DFT results

(001)-oriented Sn6Pd4La surface in I-42m, #121, slab thickness = 10.0 Å / GGA-PBEsol / work function φ 4.43 eV
MoFeO4Cl in P4/nmm, #129, two-dimensional crystal, 1L nanosheet / r2SCAN+rVV10 (remark: not the ground state) / largest local spin magnetic moment μ_spin 4.020 μB
(10-10)-oriented InLiSe2 surface in R-3m, #166, slab thickness = 5.6 Å / HSE06 hybrid DFT / electron affinity 3.81 eV
HfNi2Ge2 in P4/nmm, #129, neutral Ni-site vacancy (5-fold site), supercell of 40 atoms / r2SCAN meta-GGA / average displacement of first-nearest-neighbor atoms away from the defect site -0.141 Å / maximum atomic displacement in the host lattice 0.164 Å
Al3Ga3PAs5 in P1, #1 / r2SCAN meta-GGA / cell length a 3.987 Å / lattice parameter b 6.907 Å / lattice constant c 10.54 Å
WRh2Co in Ama2, (100) surface, 8.5 Å film / BEEF-vdW / DOS near E_F (about ±0.2 eV) 0.836 states/eV per atom / electron spin polarization in an energy window around E_F -26.48 % / largest local spin magnetic moment μ_spin 1.077 μB
CuRu2O6 in P42/mnm, #136, neutral Cu-site vacancy, supercell of 36 atoms / PBEsol+DMFT / largest long-lived d-shell local moment in the paramagnetic state 0.636 μB / largest equal-time local magnetic moment of any d shell 1.774 μB
(100)-oriented Zn2IrMg surface in I4/mmm, #139, slab thickness = 3.8 Å / r2SCAN+SOC / work function φ 3.14 eV
Al2BP2As in P3m1, #156, Si substituting for Al (site 4 of 4), substitution level 1/16 / r2SCAN meta-GGA / cell length a 3.703 Å / lattice constant c 18.45 Å / average nearest-neighbor distance at the 4-coordinate dopant site 2.306 Å / lattice volume change on a per-atom basis -0.597 %
(111)-oriented Mg2C surface in Fm-3m, #225, slab thickness = 18.8 Å / GGA-PBEsol / specific surface energy 0.96 J m⁻²
pyrochlore In2Si2O7 / r2SCAN meta-GGA / cell length a 9.442 Å [experimental value: a = 9.413 Å (powder, X-ray diffraction)]
MgCaSrAsSb in Cmc21, #36 / GGA-PBEsol / E_f -1.02 eV per atom
YGaN2 in P3m1, Sr substituting for Y, 1 in 9 / r2SCAN meta-GGA / cell length a 3.531 Å / lattice constant c 5.580 Å / average nearest-neighbor distance at the 4-coordinate dopant site 2.370 Å / lattice volume change on a per-atom basis 1.457 %
Co2CaP2 in P3221, #154, Cu substituting for Co (site 2 of 2), substitution level 1/12 / MACE-MPA-0 (machine-learned potential) / substitution energy E_sub 1.29 eV
Y2CsF7 in Cmmm, #65, neutral F-site vacancy (site 3 of 3), supercell size: 40 atoms, reference: pure elements / r2SCAN+D3(BJ) / defect formation energy 6.84 eV
YSeF in P4/nmm, (101) surface, 10.1 Å film / HSEsol / calculated minimum direct energy gap 2.567 eV